{"formula": "VSn2Se6", "sg": "P-3m1", "xc": "DFT (LDA)", "average DOS within approximately ±0.2 eV of the Fermi level [states/eV per atom]": 0.391, "DOS spin polarization near EF [%]": 69.46, "max. atomic spin moment ms [μ_B]": 1.513}
{"formula": "Fe2AlB2", "sg": "Cmmm", "case": "+1.6% biaxial strain in the (001) plane", "xc": "DFT-PBEsol", "average DOS within approximately ±0.2 eV of the Fermi level [states/eV per atom]": 0.479, "DOS spin polarization near EF [%]": -12.90, "max. atomic spin moment ms [μ_B]": 1.283, "measured": "unstrained Fe2AlB2 (orthorhombic Fe2AlB2 type, Cmmm): ordered moment = 1 μB (powder, for Fe, magnetometry)"}